Q: What does AM05 give for matlockite-type BaClF (+0.5% uniaxial strain along [110])?
A: The computed minimum direct energy gap is 5.417 eV.

Task: estimate the RPBE result for tetragonal HfO6SnSr2 (space group No. 123).
Answer: computed minimum direct energy gap 3.224 eV

Q: What does hybrid DFT (HSE06) give for trigonal As2K2S6Sn (space group No. 147) (on the lattice of Tl2As2SnS6)?
A: The computed minimum direct energy gap is 2.144 eV.

Task: estimate the DFT (LDA) result for tetragonal O6PbSr2Zr (space group No. 123) (on the lattice of Sr2ZrRuO6).
Answer: computed minimum direct energy gap 2.132 eV

Q: What does HSE06@PBE give for A-type La2O3 (+1.5% biaxial strain in the (10-10) plane)?
A: The computed minimum direct energy gap is 5.841 eV.
Experimentally, La2O3 (C-form, Ia-3) has an optical gap of 5.6 eV (film, onset of strong absorption, UV absorption edge).

Task: estimate the HSE06@PBE result for PbCaHfSnO6 (space group F-43m).
Answer: computed minimum direct energy gap 4.898 eV

Q: What does PBE0@PBE give for trigonal S5SeSn3 (space group No. 156) (+1.5% biaxial strain in the (0001) plane)?
A: The computed minimum direct energy gap is 2.544 eV.

Q: What does PBEsol0 give for orthorhombic GeSc2Se2Te2 (space group No. 44) (remark: doubtful: the step to a band edge, which was taken from another method's bands, may not hold here)?
A: The computed minimum direct energy gap is 1.680 eV.

Q: What does PBE0@PBE give for tetragonal AgORb (space group No. 129) (on the lattice of RbKO)?
A: The computed minimum direct energy gap is 2.688 eV.

Q: What does r²SCAN0 give for tetragonal Ge2MgO4Sn (space group No. 107)?
A: The computed minimum direct energy gap is 2.958 eV.

Task: estimate the DFT-PBEsol result for a sheet of OPb (+6% uniaxial strain in its plane, at right angles to a shortest lattice vector).
Answer: computed minimum direct energy gap 2.732 eV

Task: estimate the PBE0@PBE result for monoclinic GaP2Rb3 (space group No. 15).
Answer: computed minimum direct energy gap 2.538 eV

Task: estimate the DFT-PBEsol result for rhombohedral Cl2F3Li5 (space group No. 166) (at 3 GPa).
Answer: computed minimum direct energy gap 4.683 eV

Q: What does GW (G₀W₀@PBEsol) give for marcasite-type FeP2 (space group Pnnm)?
A: The computed minimum direct energy gap is 0.902 eV.

Q: What does optB88-vdW give for trigonal S3SeSn2 (space group No. 156)?
A: The computed minimum direct energy gap is 1.036 eV.

Task: estimate the rSCAN result for rhombohedral Cl12Cs4HfSn (space group No. 166).
Answer: computed minimum direct energy gap 3.469 eV

Task: estimate the DFT-PBEsol result for triclinic I10NiY6 (space group No. 2) (+1.5% uniaxial strain along [001]).
Answer: computed minimum direct energy gap 0.447 eV

Task: estimate the r²SCANh result for monoclinic O4TiZr (space group No. 7).
Answer: computed minimum direct energy gap 4.265 eV
In the lab, O4TiZr (alloy, Pbcn) shows a band gap of 3.65 eV (diffuse reflectance at room temperature).

Task: estimate the DFT-PBE result for SiGe (space group Cm).
Answer: computed minimum direct energy gap 1.017 eV

Q: What does DFT-PBE give for tetragonal O8TiZr3 (space group No. 139)?
A: The computed minimum direct energy gap is 1.725 eV.

Q: What does GW (G₀W₀@PBE) give for orthorhombic BeCdSSe (space group No. 25)?
A: The computed minimum direct energy gap is 2.564 eV.

Task: estimate the HSE06@PBE result for monoclinic Cl3In4N3 (space group No. 8) (-0.5% biaxial strain in the (001) plane) (remark: doubtful: the step to a band edge, which was taken from another method's bands, may not hold here).
Answer: computed minimum direct energy gap 0.627 eV

Task: estimate the SCAN result for monoclinic GeN8Si5 (space group No. 6).
Answer: computed minimum direct energy gap 4.947 eV

Task: estimate the HSE06@PBE result for moissanite-6H (CSi) (+1% biaxial strain in the (10-10) plane).
Answer: computed minimum direct energy gap 4.124 eV
As measured, unstrained CSi (cubic, F-43m) has a smallest direct gap of 6.0 eV (300 K).